optB88-vdW gives Ba2BO3Br [P321] an electron effective mass m* of 0.50 mₑ. HSE predicts that BaAg2Al3 [P6/mmm] has a N(E) within ~0.2 eV of EF of 0.312 states/eV per atom. RPA@r2SCAN predicts that BaSi2 [P6/mmm] (remark: doubtful: it includes the strain energy of another functional's geometry) has an energy relative to the P-3m1 phase of 42.05 meV/atom. PET-OMAD-S (machine-learned potential) gives Rb2H2S [I4/mmm] a GH of 15.00 GPa, an isotropic Young's modulus in the Voigt–Reuss–Hill (VRH) scheme of 35.42 GPa, a single-crystal elastic constant C11 of 41.21 GPa, a single-crystal elastic constant C12 of 16.72 GPa, a single-crystal elastic constant C13 of 2.30 GPa and a single-crystal elastic constant C33 of 42.63 GPa. r²SCAN predicts that In8N5P3 [P3m1] has a calculated band gap of 0.0 eV. MACE-MPA-0 (machine-learned potential) predicts that TaOs2In [Fm-3m] has a formation energy per atom of 0.0 eV/atom. HSE gives Ba2RuH6 [Fm-3m] a formation energy per atom of -0.7 eV/atom. r2SCAN+SOC predicts that HfIr [Cmmm] has a V/N of 17 A^3/atom. AFQMC gives RbCdF2Cl [P4mm] an E_coh of 3.332 eV/atom. r²SCAN predicts that TiP [Fm-3m] (in the unit cell of AlP) (remark: without LO-TO splitting) has a highest phonon wavenumber at q = 0 (without LO–TO splitting) of 310 cm⁻¹. WC predicts that NbO [Pm-3m] (-0.5% uniaxial strain along [111]) has a V/N of 12 A^3/atom. Measurements on unstrained NbO (Pm-3m) find a volume of 12.44 Å³/atom (diffraction). r2SCAN+D3(BJ) gives Bi4SOSe2Cl4 [Cm] (under uniaxial strain of +1.5% in the [001] direction) a lowest optical phonon frequency at Γ (imaginary shown as negative) of -35.16 cm⁻¹. GGA-PBEsol predicts that ZrAgAl [P-6m2] has a single-crystal elastic constant C13 of 85.21 GPa, a single-crystal elastic constant C33 of 145.2 GPa, a single-crystal elastic constant C44 of 66.07 GPa, a Hill-averaged Poisson ratio of 0.280, a polycrystalline P-wave velocity of 5.388 km s⁻¹ and a polycrystalline transverse sound velocity of 2.980 km s⁻¹. GGA-PBEsol predicts that NiSn2 [Fm-3m] has a lowest optical phonon frequency at Γ (imaginary shown as negative) of 146.9 cm⁻¹, an EPC constant λ of 0.269 and an electron mean free path (EMFP) at 300 K of 14.39 nm. HSE predicts that epsilon-Au3In (+1.5% equibiaxial strain in (001), other strain components zero) has a N(E) within ~0.2 eV of EF of 0.275 states/eV per atom and an average of the two in-plane principal stresses (tension taken as positive) of 3.767 GPa. GGA-PBEsol predicts that La2FeZnO6 [R-3] (P = 15 GPa) (remark: without LO-TO splitting) has a highest phonon wavenumber at q = 0 (without LO–TO splitting) of 768 cm⁻¹. r2SCAN+D3(BJ) predicts that Nb4Se7S [R3m] has a formation energy per atom of -1.0 eV/atom. GGA-PBEsol predicts that MgScCu2 [Fm-3m] (-1% biaxial strain in the (111) plane) has a V/N of 15 A^3/atom. HSE gives InNiSn [F-43m] a single-crystal elastic constant C44 of 41.47 GPa, a Hill-averaged Poisson ratio of 0.294, a polycrystalline P-wave velocity of 4.294 km s⁻¹, a polycrystalline transverse sound velocity of 2.317 km s⁻¹ and a ΘD (elastic) of 286.2 K. GGA-PBEsol predicts that HfTi3Zn4 [I4/mmm] (remark: doubtful: the cell and its end members may not have kept one structure) has an energy relative to the composition-weighted average of TiZn and HfZn in their P4/mmm forms of 21.87 meV/atom. PET-OMat-S (machine-learned potential) gives P4SeTe5 [C2/m] a K0 of 32 GPa. r²SCAN gives Pb2Zn2S3Te [P3m1] a hole effective mass (harmonic mean over directions) of 0.362 mₑ. PET-OMAD-S (machine-learned potential) predicts that B2NP [P-4m2] (at 2 GPa) (remark: without LO-TO splitting) has a highest phonon wavenumber at q = 0 (without LO–TO splitting) of 913 cm⁻¹. r²SCAN gives Cs2RbInI4 [P2/m] (remark: without LO-TO splitting) a highest phonon wavenumber at q = 0 (without LO–TO splitting) of 80 cm⁻¹.